Calculated properties

| Compound | Space group | experimental value | Method | Mean atomic volume [Å³ per atom] |
|---|---|---|---|---|
| Ba2Pt3Sn5 | Ibam | - | r²SCAN | 25.4 |
| Y<sub>2</sub>Pt<sub>3</sub>Al<sub>9</sub> | C2/c, no. 15 | - | r²SCAN | 16.8 |
| BaLaAg<sub>4</sub> | Pmmm, no. 47 | - | r²SCAN | 26.9 |
| Cs<sub>2</sub>LiH<sub>3</sub> | Cmcm, no. 63 | - | r²SCAN | 24.2 |
| PdSi<sub>3</sub>P<sub>2</sub> | P1, no. 1 | - | r²SCAN | 17.2 |
| ZrTiTe4 | C2/m | - | r2SCAN+rVV10 | 29.1 |
| Sc<sub>2</sub>MgC | R-3m, no. 166 | - | r²SCAN | 19.3 |
| Cu2Ge(PO4)2(OH)2·4H2O | P21/c | volume = 9.24 Å³/atom (291 K, diffraction) | r²SCAN | 9.2 |
| Ca<sub>6</sub>Cu<sub>2</sub>Ga | Immm, no. 71 | - | r²SCAN | 28.8 |
| RbPbPO4 | P21/m | - | r²SCAN | 18.2 |
| Y<sub>2</sub>Ni<sub>4</sub>ZnP<sub>3</sub> | P-4m2, no. 115 | - | r²SCAN | 14.3 |
| Sr<sub>2</sub>Pd<sub>3</sub>AuBi<sub>4</sub> | P-4m2, no. 115 | - | r2SCAN+rVV10 | 25.7 |